Computed values

* AlGaZrMg (space group Pmmm): r2SCAN ħω_p (intraband, unscreened) 5.15 eV, minimum unscreened plasma energy over polarizations 4.87 eV, ħω of the lowest plasmon 15.09 eV, solar absorptance αs (opaque) 45 %, luminous transmittance T_lum for a 10 nm thin film 20 %, spectral width of the indefinite-permittivity range 0.00 eV
* AuHfLaAs₃ (space group P2₁/m): r2SCAN real permittivity ε′ at 633 nm 13, ε2 at 633 nm 12
* Fe₂Mn₃Ge₃ (space group P6₃/mcm): r2SCAN electric field gradient Vzz at Mn -1.44 ×10²¹ V/m², asymmetry parameter of the electric field gradient at Mn 0.16, magnitude of e²qQ/h at the Mn site 11.5 MHz, highest nuclear quadrupole resonance frequency of manganese 3.43 MHz, electric field gradient Vzz at Fe -3.22 ×10²¹ V/m², asymmetry parameter of the electric field gradient at Fe 0.00
* Sc₆PTe₃S₂ (space group C2/m): r2SCAN number of electrons in occupied 3d states per Sc atom 2.0, barycentre of the filled part of the Sc 3d band referenced to the Fermi energy -2.93 eV, number of electrons in occupied 3p states per P atom 4.0, barycentre of the filled part of the P 3p band referenced to the Fermi energy -3.78 eV, number of electrons in occupied 5s states per Te atom 1.7, barycentre of the filled part of the Te 5s band referenced to the Fermi energy -12.32 eV
* MgSc₂YC (space group P4/mmm): r2SCAN elastic constant C11 155 GPa, elastic constant C12 58.5 GPa, elastic constant C13 33.6 GPa, elastic constant C33 167 GPa, elastic constant C44 59.8 GPa, elastic constant C66 71.2 GPa
* Mo₄VTi₃ (space group Immm): r2SCAN NN V–Mo separation 2.58 Å, NN Ti–Mo separation 2.64 Å
* Ba2ScAu3Sb4 (space group P-4m2): r2SCAN+rVV10 bulk modulus 64.7 GPa
* Ni₆FeMo₂ (space group C2/m): r2SCAN average Bader charge of Mo 0.62 e, average Bader charge of Fe 0.15 e, average Bader charge of Ni -0.23 e
* C₁₀H₁₃NO₅ (space group P1̄): r2SCAN+rVV10 NN H–O separation 0.97 Å, NN C–H separation 1.08 Å, NN H–N separation 1.08 Å, NN C–O separation 1.26 Å, NN C–N separation 1.32 Å, shortest C–C bond length 1.37 Å
* MgCa₂I₆ (space group P3̄1m): r2SCAN+rVV10 me* (∥ ab) 0.51 m_0, electron m* (∥ c) 3.6 m_0
* C₅H₃CuN₅O₂ (space group C2/c): r2SCAN+rVV10 atomic volume 10.9 A^3/atom [measured: volume = 11.64 Å³/atom (293 K, diffraction)]
* C₁₂H₄F₄I₂N₂ (space group P1̄): r2SCAN+rVV10 E_f -0.19 eV per atom